triclinic MgHg₃Zn₂S₂Se₄ (space group #1) by DFT (r2SCAN) => conduction-band effective mass 0.08 m0
monoclinic InAlGaAs₂P (space group #8) by PET-OMAD-S (machine-learned potential) => polycrystalline longitudinal sound velocity 4.851 km s⁻¹, transverse elastic wave velocity in the polycrystal 2.661 km s⁻¹, θD from the mean sound velocity 307.6 K
trigonal SrPtTeO₆ (space group #149) by DFT (r2SCAN) => conduction-band effective mass 2.55 m0
monoclinic ordered In₀.₅Ga₀.₅P₀.₂₅Sb₀.₇₅ (space group #8), at p = 1.5 GPa by B1WC => calculated bandgap energy 0.7 eV
K2TlTaSe4 (space group I-42m) by DD-r2SCANH => calculated bandgap energy 3.6 eV
rhombohedral ordered In₀.₂₅Al₀.₇₅P₀.₇₅Sb₀.₂₅ (space group #160) by HISS => conduction-band effective mass 0.32 m0
hexagonal intermetallic ZrCuSn (space group #194) by hybrid DFT (HSE06) => calculated bandgap energy 0.0 eV
tetragonal La₂Mn₂O₃Te₂ (space group #139), under biaxial strain of -2.4% in the (100) plane, other dimensions fixed by TPSS => maximum spin magnetic moment on a single atom 4.093 μB
hexagonal praseodymium gold silicide (PrAuSi) (space group #186) by PBEsol+SOC => calculated bandgap energy 0.0 eV
ZnTe (space group F-43m), +1.5% uniaxial strain along [111] by DFT (PBEsol) (remark: without LO-TO splitting) => top zone-centre optical mode 180 cm⁻¹; vs measured: unstrained ZnTe (zinc blende, F-43m): highest zone-centre phonon = 177 cm⁻¹ (single crystal, 300 K, off-resonance Raman)
Li3Ag2HgAt6 (space group P31m) by hybrid DFT (HSE06) => volume 40 A^3/atom
TaW4Nb (space group Cmm2) by vdW-DF => electronic density of states near the Fermi level (within about 0.2 eV) 0.504 states/eV per atom
rhombohedral vanadium molybdenum fluoride (VMoF₆) (space group #148) by HISS (remark: doubtful) => conduction-band effective mass 5.79 m0
tetragonal lutetium iridium silicide (LuIrSi₃) (space group #107) by DFT (r2SCAN) => lowest ω_opt(Γ) (< 0 if imaginary) 79.77 cm⁻¹
cubic intermetallic Nb₂TiMo (space group #225) by DFT (r2SCAN) => λep 1.260, electron mean free path λ (300 K) 1.950 nm; vs measured: Nb2TiMo (alloy, Im-3m): electron–phonon coupling constant = 0.55 (by McMillan's formula, McMillan formula from Tc and Debye temperature)
Ba2SeTe (space group R-3m) by DFT (PBEsol) => calculated bandgap energy 1.5 eV